Crystal & Symmetry & Method & Mean atomic volume [Å^3/atom] & observed \\
\hline
MoNi$_{2}$Cu & P$\bar{6}$m2 & DFT (PBE) & 13 & - \\
LaAu$_{2}$ & P6/mmm & AM05 & 23 & - \\
Ga4SbAs2P & P-42m & GFN1-xTB (tight binding) & 25 & - \\
WN & P6$_{3}$mc & r2SCAN meta-GGA & 12 & WN (P-6m2): volume 10.23 Å³/atom (diffraction) \\